GFN1-xTB (tight binding) predicts that Ge₅Si [P3m1, #156] (+0.8% [0001] uniaxial strain) has a mean atomic volume of 24.0 Å3/atom.
r²SCAN+rVV10 gives Pt₇CuGe₂ [Cm, #8] a mean atomic volume of 15.6 Å3/atom.
r²SCAN+rVV10 predicts that VNb₅ [Cmmm, #65] has a mean atomic volume of 17.1 Å3/atom.
r²SCAN+rVV10+SOC gives GeSb₂Te₄ [R3m, #160] a mean atomic volume of 31.6 Å3/atom.
DFT (r2SCAN) gives Si₇C [P4̄m2, #115] (pressure: 15 GPa) a mean atomic volume of 15.6 Å3/atom.
optB88-vdW gives TiBaN₂ [I4̄2d, #122] a mean atomic volume of 17.5 Å3/atom.
N12 gives rocksalt TaC [Fm3̄m, #225] (+1.5% [111] uniaxial strain) a mean atomic volume of 10.8 Å3/atom. Experiment gives unstrained TaC (Fm-3m) a volume of 11.04 Å³/atom (diffraction).
optB86b-vdW predicts that GaSr₂BaO [P4/mmm, #123] has a mean atomic volume of 28.0 Å3/atom.
r²SCAN+SOC predicts that AlLaTe₂ [Pm, #6] (-2.4% [001] uniaxial strain) has a mean atomic volume of 29.4 Å3/atom.
hybrid DFT (HSE06) gives CsSbTe₂ [R3̄m, #166] a mean atomic volume of 39.3 Å3/atom.
PET-OMat-S (machine-learned potential) predicts that CuAgBa [P6̄m2, #187] has a mean atomic volume of 27.9 Å3/atom.
DFT (r2SCAN) predicts that ordered Mg₀.₅Cd₀.₅Se₀.₅S₀.₅ [Pmm2, #25] has a mean atomic volume of 20.5 Å3/atom.
SevenNet-0 (machine-learned potential) predicts that GaAgO₂ [I4̄2d, #122] (-2.4% [110] uniaxial strain) has a mean atomic volume of 14.0 Å3/atom. When unstrained GaAgO2 (Pna21) is measured, the volume is 13.59 Å³/atom (293 K, diffraction).
SevenNet-l3i5 (machine-learned potential) gives Hf₂CN [I4₁/amd, #141] a mean atomic volume of 12.1 Å3/atom.
DFT (r2SCAN) predicts that IrBa₂O₄ [I4/mmm, #139] ((110)-plane biaxial strain: -0.5%) has a mean atomic volume of 15.2 Å3/atom.
LAK gives Ti4N [Pm-3m] a mean atomic volume of 14.9 Å3/atom.
DFT (PBEsol) predicts that AlAu₃ [P6₃/mmc, #194] has a mean atomic volume of 16.4 Å3/atom.
hybrid DFT (HSE06) gives Pt₂IrNb₃ [P4/mmm, #123] a mean atomic volume of 15.9 Å3/atom.
SOGGA predicts that CuAu-ordered InGaSb2 [P-4m2] (1 + 1 superlattice) has a mean atomic volume of 31.2 Å3/atom.
hybrid DFT (HSE06) predicts that Ga₂IrRuSr [I4̄m2, #119] has a mean atomic volume of 19.6 Å3/atom.
DFT (PBEsol) predicts that Ni₃CoFe₂ [P2/m, #10] has a mean atomic volume of 10.7 Å3/atom.
PET-MAD-S 1.6 (machine-learned potential) predicts that chalcopyrite AlCuS₂ (+1% [001] uniaxial strain) has a mean atomic volume of 18.4 Å3/atom. In the lab, unstrained AlCuS2 (I-42d) shows a volume of 18.38 Å³/atom (diffraction).
DFT (r2SCAN) predicts that Cd₃Be₂Se₅ [R3m, #160] has a mean atomic volume of 24.0 Å3/atom.
r²SCAN+SOC predicts that Na4PdPtH4 [Cmmm] has a mean atomic volume of 14.1 Å3/atom.
DFT (PBEsol) gives AgNbO3 [P4mm] a mean atomic volume of 12.4 Å3/atom. As measured, AgNbO3 (Pbcm) has a volume of 12.15 Å³/atom (292 K, diffraction).
SevenNet-0 (machine-learned potential) gives Mg₂BaP₂O₈ [R3̄, #148] a mean atomic volume of 12.7 Å3/atom.
SG4 predicts that ScYLa₂O₆ [P1, #1] has a mean atomic volume of 15.4 Å3/atom.
SevenNet-l3i5 (machine-learned potential) gives SrCsCO₃F [P6̄m2, #187] a mean atomic volume of 18.2 Å3/atom.
DFT (PBEsol) gives TlZnCsF₄ [I4mm, #107] (+3% [001] uniaxial strain) a mean atomic volume of 18.3 Å3/atom.
PET-OMAD-S (machine-learned potential) predicts that α-VBiPbO₅ (-1.5% [001] uniaxial strain) has a mean atomic volume of 15.5 Å3/atom.
DFT (PBEsol) gives Ga₃PSb₂ [P3m1, #156] (pressure: 2 GPa) a mean atomic volume of 24.8 Å3/atom.
PET-OMAD-S (machine-learned potential) gives ThCr2Si2-type Rh₂SrAs₂ a mean atomic volume of 19.3 Å3/atom.